| crystal | space group | experimental value | functional | result |
|---|---|---|---|---|
| CoNi3 | Cmmm, No. 65 | CoNi3 (alloy, Fm-3m): ordered moment 1.9 μB (for Co, neutron diffuse scattering) | r²SCAN | μ_Co 1.98 Bohr magnetons |
| B5CdK3O10 | P2_1/c, No. 14 | - | r²SCAN | first-neighbor distance r(B–O) 1.33 Å; first-neighbor distance r(Cd–O) 2.15 Å; first-neighbor distance r(K–O) 2.61 Å |
| As6Ga2Sr5 | Pbam, No. 55 | - | r2SCAN+rVV10 | E_f -1.14 eV per atom |
| C14H12Cl3N5Os | C2/c, No. 15 | - | r2SCAN+rVV10 | hole effective mass mh* at 21° to the [10−1] axis 6.0 mₑ; hole effective mass mh* at 4° to the [101] axis 11 mₑ; hole effective mass along b 13 mₑ |
| ErMo2SbO9 | C2/c | - | r²SCAN | zz component of the Sb electric-field-gradient tensor in its principal axis system -39.8 ×10²¹ V/m²; quadrupole asymmetry parameter for antimony 0.06; Sb quadrupolar coupling magnitude 523 MHz; highest Sb NQR frequency 157 MHz |
| Au3BaSn4 | P4/mmm, No. 123 | - | r²SCAN | CIE 1976 lightness 81; a* (CIELAB colour) 2; CIELAB b* 2; metric chroma C*ab 3 |
| V4BC2 | Cmcm | - | r²SCAN | elastic modulus c44 162 GPa; elastic modulus c55 170 GPa; elastic modulus c66 209 GPa |
| CeY3(BO3)4 | R32 | - | r2SCAN+U | distance to the convex hull 48 meV atom⁻¹; mass per unit volume 4.22 g/cm^3 |
| Ba2Ca3Si7 | P-62m, No. 189 | - | r²SCAN | mean Bader charge on barium atoms 1.15 e; mean Bader charge on calcium atoms 1.34 e; mean Bader charge on silicon atoms -0.90 e |
| GaPd3Sn4Y2 | P-4m2, No. 115 | - | r²SCAN | mean Bader charge on yttrium atoms 1.74 e; mean Bader charge on palladium atoms -1.04 e; mean Bader charge on gallium atoms 0.01 e; mean Bader charge on tin atoms -0.09 e |
| CoNa3O8Sc3 | R-3m, No. 166 | - | r2SCAN+U shifted to the HSE06 gap | refractive index n (λ → ∞) 1.99; optical dielectric constant 3.95; real refractive index (589 nm) 2.07; Δn(λ → ∞) 0.198; optical anisotropy Δn (589 nm) 0.239; Abbe value 14 |
| Sc4Au2In5 | P2/m | - | r²SCAN | ratio of absorption cross-section to particle volume for a small sphere suspended in water at wavelengths of 400 to 700 nm 17 μm²/μm³; ratio of absorption cross-section to particle volume for a small sphere suspended in water at wavelengths of 700 to 1350 nm 5.5 μm²/μm³ |